First-principles data

Compound	Space group	System	Method	Remark	Cell volume per atom [Å^3/atom]	experiment
KScV2F10	Pmma	-	PBE+U	-	14	-
magnesium tin nitride (MgSnN₂)	P3m1	-	MACE-MPA-0 (machine-learned potential)	-	15	-
InGaAlSb₃	Imm2	-	PBEsol	-	31	-
PdAuSn₄Sb₄	C222	-	MACE-MPA-0 (machine-learned potential)	-	26	-
InGaO3	R-3	-1.6% biaxial strain in the (0001) plane	PBEsol	-	11	unstrained InGaO3 (P63/mmc): volume = 11.42 Å³/atom (diffraction)
K₃NaCr₂O₈	P3̄m1	uniaxial [0001] strain of -1%	PBE	-	17	unstrained K3NaCr2O8 (P-3m1): volume = 15.96 Å³/atom (diffraction)
HfVAlC	P-3m1	P-3m1 order with 25% unlike pairs	PBE	-	14	-
Hg₂SeTe	R3m	-	PBE	-	34	-
coloradoite (mercury telluride)	-	uniaxial [110] strain of -0.8%	Stillinger-Weber (force field)	-	34	unstrained HgTe (F-43m): volume = 33.85 Å³/atom (diffraction)
ScSiGeNbO₈	I4̄m2	-	PBEsol	-	11	-
Li₂VNbO₆	R3̄	-	PBE	-	10	-
IrCo₂NiAl₄	Pmmm	-	r2SCAN	doubtful	12	-
BaGa2As2	P21/c	at 3 GPa	PBEsol	-	24	BaGa2As2 (P21/c) at ambient pressure: volume = 25.62 Å³/atom (200 K, diffraction)
TiMoRu₃Ni₃	P4mm	-	PBEsol	-	13	-
rock-salt hafnium nitride	Fm3̄m	under biaxial strain of -3% in the (001) plane	r2SCAN	-	11	unstrained HfN (Fm-3m): volume = 11.53 Å³/atom (diffraction)
silica (SiO₂)	I4₁/amd	4 GPa	vdW-DF	-	9	SiO2 (P3121) at ambient pressure: volume = 12.58 Å³/atom (diffraction)
ZnIn2Se4	I-4	+2.25% biaxial strain in the (001) plane	PET-OMAD-S (machine-learned potential)	-	27	unstrained ZnIn2Se4 (I-4): volume = 26.60 Å³/atom (diffraction)
zirconium silicate (ZrSiO₄)	F4̄3m	-	PBE	-	24	ZrSiO4 (I41/amd): volume = 10.94 Å³/atom (diffraction)
triniobium tin (Nb₃Sn)	Pm3̄m	under biaxial strain of -1.5% in the (111) plane	r2SCAN	-	18	unstrained Nb3Sn (Pm-3n): volume = 18.64 Å³/atom (diffraction)
InGaAlAs₃	Pmm2	uniaxial [001] strain of +1.5%	PET-MAD-S 1.6+D3(BJ) (machine-learned potential)	-	24	-
ZrTaSi2	P4/mmm	-	r2SCAN	-	18	-
sulfur (S)	P3₂21	under biaxial strain of -0.75% in the (0001) plane	rev-vdW-DF2	-	23	unstrained S (Fddd): volume = 25.32 Å³/atom (diffraction)
Ba2Sr2Mn3O10	I4/mmm	-	PBE+U	-	13	-
Nb₂P₅	Pnma	-	PBE	-	16	-
LaTaP₂Cl₂	R3̄m	2 GPa	PBE	-	23	-
Pb₂HfZrO₆	R3m	under biaxial strain of +1.2% in the (112̄0) plane	SevenNet-l3i5+D3(BJ) (machine-learned potential)	-	15	-
W₃Mo	R3̄m	-	MACE-MPA-0 (machine-learned potential)	-	16	-
Zr2Sn3Al3	P-4m2	-	PBE	-	21	-
ZrSiC₂	P3m1	25% unlike-species pairs, P3m1 ordering	PET-OMAD-S (machine-learned potential)	-	13	-
BaPbZr2O6	Pmm2	-	PBE	-	15	-
molybdenum tetraboride (MoB₄)	Immm	under biaxial strain of -1% in the (001) plane	PBEsol	-	8	-
Al₂AsSb	P4̄m2	-	PBE	-	27	-